First-principles data

According to DFT (PBE), the (010) surface of NaLiAl2O4 (C2/m) (5.7 Å film) has an electron affinity of 1.94 eV.
According to DFT (PBEsol), a slab cut parallel to the (110) plane of InAs (about 11 Å thick) has an electron affinity of 4.23 eV.
According to RPBE, a 2D sheet of InGa<sub>5</sub>Se<sub>3</sub>S<sub>3</sub> (remark: doubtful) has an electron affinity of 4.05 eV.
At the DFT (PBE) level, the (11-20) ordered In<sub>0.5</sub>Ga<sub>0.5</sub>As surface (R3m) (10.6 Å film) shows an electron affinity of 4.18 eV.
According to PBE0@PBE, the (10-10) wurtzite Si<sub>0.5</sub>Ge<sub>0.5</sub> surface (P6<sub>3</sub>mc) (10.3 Å film, hydrogen-capped) has an electron affinity of 3.03 eV.
At the DFT (PBEsol) level, the (11-20) surface of ZrSiC2 (R3m) (9.9 Å film) shows an electron affinity of 2.60 eV.
According to DFT-LDA, the (10-10) wurtzite CdTe surface (4.0 Å film) has an electron affinity of 3.89 eV. In the lab, CdTe (zinc blende, F-43m) shows an electron affinity of 4.28 eV (300 K).
At the PBE0@PBE level, a sheet of HfZrS4 (C2/m) (1 layer) shows an electron affinity of 4.55 eV.
At the DFT-LDA level, a sheet of CrSBr (Pmmn) (2 layers) shows an electron affinity of 5.54 eV.
At the revPBE level, the (0 1 0) Si<sub>4</sub>C<sub>3</sub>Ge surface (Cm) (6.4 Å film) shows an electron affinity of 4.09 eV.
According to DFT (PBE), the (1 0 0) beta-Ga<sub>2</sub>O<sub>3</sub> surface (C2/m) (6.1 Å film) has an electron affinity of 4.98 eV. When it is measured, the electron affinity is 4 eV (single crystal, (100) face, photoemission spectroscopy).
According to LDA+U, a 2D sheet of ZnBi<sub>2</sub>Se<sub>4</sub> (R-3m) (2 layers) has an electron affinity of 5.06 eV.
At the PBEsol+D3(BJ) level, the (0 0 1) Sb<sub>2</sub>O<sub>3</sub> surface (Pccn) (10.8 Å film) shows an electron affinity of 3.39 eV.
According to PBEsol+D3(BJ), a 2D sheet of SnSSe (Cm) (2 layers) (remark: doubtful) has an electron affinity of 5.22 eV.
At the r2SCAN meta-GGA level, the (0 1 0) LaTaO<sub>4</sub> surface (P2/c) (17.0 Å film) shows an electron affinity of 2.63 eV.
At the DFT (PBE) level, the (0 0 1) orthorhombic LaScO<sub>3</sub> surface (11.3 Å film) shows an electron affinity of 1.67 eV.